At the DFT-PBEsol level, SrMgPdAg (R3m) shows an elastic constant C$_{13}$ of 22.94 GPa, an elastic constant C$_{33}$ of 57.16 GPa, an elastic constant C$_{44}$ of 19.11 GPa, a VRH Poisson's ratio of 0.274, a polycrystalline longitudinal elastic wave velocity v$_l$ of 3.631 km/s and a transverse wave speed c$_T$ in a polycrystalline solid of 2.027 km/s.
At the DFT-PBEsol level, Co$_2$Fe$_5$NiPd$_2$ (P4/mmm) shows an elastic constant C$_{13}$ of 182.0 GPa, an elastic constant C$_{33}$ of 276.9 GPa, an elastic constant C$_{44}$ of 123.3 GPa, a maximum spin magnetic moment on a single atom of 2.807 μB and a VRH Poisson's ratio of 0.317.
According to DFT-PBEsol, Co$_4$NbTi$_5$ (P4/mmm) has an elastic constant C$_{13}$ of 149.3 GPa, an elastic constant C$_{33}$ of 145.8 GPa, an elastic constant C$_{44}$ of 69.12 GPa, a maximum spin magnetic moment on a single atom of 0.760 μB, a VRH Poisson's ratio of 0.381 and a polycrystalline longitudinal elastic wave velocity v$_l$ of 5.524 km/s.
At the DFT-PBEsol level, AlBaPdSr (R3m) shows an elastic constant C$_{13}$ of 11.37 GPa, an elastic constant C$_{33}$ of 20.79 GPa, an elastic constant C$_{44}$ of 5.06 GPa, a VRH Poisson's ratio of 0.405, a polycrystalline longitudinal elastic wave velocity v$_l$ of 2.451 km/s and a transverse wave speed c$_T$ in a polycrystalline solid of 0.979 km/s.
According to DFT-PBEsol, CoPd$_2$Pt$_2$ (I4/mmm) has an elastic constant C$_{13}$ of 183.4 GPa, an elastic constant C$_{33}$ of 314.9 GPa, an elastic constant C$_{44}$ of 107.5 GPa, a maximum spin magnetic moment on a single atom of 2.016 μB, a VRH Poisson's ratio of 0.326 and a polycrystalline longitudinal elastic wave velocity v$_l$ of 4.799 km/s.
At the AM05 level, KBaSb (P63/mmc) shows an elastic constant C$_{13}$ of 9.73 GPa, an elastic constant C$_{33}$ of 47.92 GPa, an elastic constant C$_{44}$ of 16.52 GPa, a VRH Poisson's ratio of 0.264, a polycrystalline longitudinal elastic wave velocity v$_l$ of 3.174 km/s and a transverse wave speed c$_T$ in a polycrystalline solid of 1.798 km/s.
At the DFT-PBEsol level, Ba$_2$Li$_2$PSb (P$\bar{6}$m2) shows an elastic constant C$_{13}$ of 22.60 GPa, an elastic constant C$_{33}$ of 53.92 GPa, an elastic constant C$_{44}$ of 29.63 GPa, a VRH Poisson's ratio of 0.208, a polycrystalline longitudinal elastic wave velocity v$_l$ of 4.076 km/s and a transverse wave speed c$_T$ in a polycrystalline solid of 2.475 km/s.
According to HSE06+D3(BJ), MoNb$_2$S$_8$V (P$\bar{6}$m2) has an elastic constant C$_{13}$ of 11.63 GPa, an elastic constant C$_{33}$ of 78.57 GPa, an elastic constant C$_{44}$ of 18.27 GPa, a maximum spin magnetic moment on a single atom of 1.067 μB and a VRH Poisson's ratio of 0.244.
According to DFT-PBEsol, EuZn$_{11}$ (I4$_1$/amd) has an elastic constant C$_{13}$ of 46.66 GPa, an elastic constant C$_{33}$ of 174.6 GPa, an elastic constant C$_{44}$ of 59.92 GPa, a maximum spin magnetic moment on a single atom of 6.763 μB and a VRH Poisson's ratio of 0.227.
At the DFT-PBEsol level, RuCoPbO6 (P312) shows an elastic constant C$_{13}$ of 49.36 GPa, an elastic constant C$_{33}$ of 79.02 GPa, an elastic constant C$_{44}$ of 49.07 GPa, a maximum spin magnetic moment on a single atom of 0.542 μB, a VRH Poisson's ratio of 0.260 and a polycrystalline longitudinal elastic wave velocity v$_l$ of 4.743 km/s.
At the DFT-PBEsol level, CoFe$_3$Ta$_2$ (P6$_3$/mmc) shows an elastic constant C$_{13}$ of 151.4 GPa, an elastic constant C$_{33}$ of 410.4 GPa, an elastic constant C$_{44}$ of 94.06 GPa, a maximum spin magnetic moment on a single atom of 1.003 μB, a VRH Poisson's ratio of 0.300 and a polycrystalline longitudinal elastic wave velocity v$_l$ of 5.561 km/s.
At the DFT-PBEsol level, Au$_2$CuTa (P4mm) shows an elastic constant C$_{13}$ of 167.6 GPa, an elastic constant C$_{33}$ of 215.2 GPa, an elastic constant C$_{44}$ of 72.80 GPa, a VRH Poisson's ratio of 0.383, a polycrystalline longitudinal elastic wave velocity v$_l$ of 3.850 km/s and a transverse wave speed c$_T$ in a polycrystalline solid of 1.679 km/s.
According to DFT-PBEsol, Sc3MnAl3Si2 (P-62m) (remark: not the ground state) has an elastic constant C$_{13}$ of 77.77 GPa, an elastic constant C$_{33}$ of 178.6 GPa, an elastic constant C$_{44}$ of 103.0 GPa, a maximum spin magnetic moment on a single atom of 1.575 μB, a VRH Poisson's ratio of 0.217 and a polycrystalline longitudinal elastic wave velocity v$_l$ of 7.592 km/s.
According to DFT-PBEsol, Ca2PdIn (P4/mmm) has an elastic constant C$_{13}$ of 42.44 GPa, an elastic constant C$_{33}$ of 54.04 GPa, an elastic constant C$_{44}$ of 30.16 GPa, a VRH Poisson's ratio of 0.306, a polycrystalline longitudinal elastic wave velocity v$_l$ of 3.834 km/s and a transverse wave speed c$_T$ in a polycrystalline solid of 2.026 km/s.
At the DFT-PBEsol level, Co$_3$Ga$_4$Mn (P4/mmm) shows an elastic constant C$_{13}$ of 155.4 GPa, an elastic constant C$_{33}$ of 195.2 GPa, an elastic constant C$_{44}$ of 120.1 GPa, a maximum spin magnetic moment on a single atom of 2.391 μB, a VRH Poisson's ratio of 0.306 and a polycrystalline longitudinal elastic wave velocity v$_l$ of 5.616 km/s.
According to DFT-r2SCAN, CrFe$_3$Nb$_2$ (P6$_3$/mmc) (remark: doubtful) has an elastic constant C$_{13}$ of 82.36 GPa, an elastic constant C$_{33}$ of 288.4 GPa, an elastic constant C$_{44}$ of 82.69 GPa, a maximum spin magnetic moment on a single atom of 2.499 μB, a VRH Poisson's ratio of 0.265 and a polycrystalline longitudinal elastic wave velocity v$_l$ of 5.801 km/s.
At the DFT (LDA) level, CaCu2Si (R-3m) shows an elastic constant C$_{13}$ of 25.36 GPa, an elastic constant C$_{33}$ of 109.6 GPa, an elastic constant C$_{44}$ of 22.12 GPa, a VRH Poisson's ratio of 0.262, a polycrystalline longitudinal elastic wave velocity v$_l$ of 5.394 km/s and a transverse wave speed c$_T$ in a polycrystalline solid of 3.065 km/s.
At the DFT-PBEsol level, FeCo4 (P-3m1) shows an elastic constant C$_{13}$ of 101.1 GPa, an elastic constant C$_{33}$ of 395.8 GPa, an elastic constant C$_{44}$ of 63.46 GPa, a maximum spin magnetic moment on a single atom of 2.197 μB, a VRH Poisson's ratio of 0.326 and a polycrystalline longitudinal elastic wave velocity v$_l$ of 5.902 km/s.
At the DFT (LDA) level, AgBi$_2$Ni (P$\bar{3}$m1) shows an elastic constant C$_{13}$ of 72.56 GPa, an elastic constant C$_{33}$ of 125.8 GPa, an elastic constant C$_{44}$ of 43.91 GPa, a VRH Poisson's ratio of 0.353, a polycrystalline longitudinal elastic wave velocity v$_l$ of 3.437 km/s and a transverse wave speed c$_T$ in a polycrystalline solid of 1.640 km/s.
According to DFT-PBEsol, MnCo6P4 (P-6m2) has an elastic constant C$_{13}$ of 176.1 GPa, an elastic constant C$_{33}$ of 348.1 GPa, an elastic constant C$_{44}$ of 108.8 GPa, a maximum spin magnetic moment on a single atom of 3.535 μB and a VRH Poisson's ratio of 0.307.
At the DFT-PBEsol level, Zn2PAt (I-42d) shows an elastic constant C$_{13}$ of 38.93 GPa, an elastic constant C$_{33}$ of 68.79 GPa, an elastic constant C$_{44}$ of 26.46 GPa, a VRH Poisson's ratio of 0.316, a polycrystalline longitudinal elastic wave velocity v$_l$ of 3.476 km/s and a transverse wave speed c$_T$ in a polycrystalline solid of 1.803 km/s.
According to DFT-PBEsol, Ni5Cu4 (I4/mmm) has an elastic constant C$_{13}$ of 172.3 GPa, an elastic constant C$_{33}$ of 248.5 GPa, an elastic constant C$_{44}$ of 122.9 GPa, a VRH Poisson's ratio of 0.324, a polycrystalline longitudinal elastic wave velocity v$_l$ of 5.717 km/s and a transverse wave speed c$_T$ in a polycrystalline solid of 2.917 km/s.
According to DFT-PBEsol, FePt$_5$Zn$_4$ (P4/mmm) has an elastic constant C$_{13}$ of 176.7 GPa, an elastic constant C$_{33}$ of 253.4 GPa, an elastic constant C$_{44}$ of 95.68 GPa, a maximum spin magnetic moment on a single atom of 3.036 μB, a VRH Poisson's ratio of 0.334 and a polycrystalline longitudinal elastic wave velocity v$_l$ of 4.487 km/s.
In the lab, Co2RbSe2 (I4/mmm) shows an ordered moment of 0.59 μB (single crystal, for Co, SQUID-VSM magnetisation). According to DFT-PBEsol, Co$_2$RbSe$_2$ (I4/mmm) has an elastic constant C$_{13}$ of 31.17 GPa, an elastic constant C$_{33}$ of 59.00 GPa, an elastic constant C$_{44}$ of 28.76 GPa, a maximum spin magnetic moment on a single atom of 0.765 μB, a VRH Poisson's ratio of 0.241 and a polycrystalline longitudinal elastic wave velocity v$_l$ of 3.825 km/s.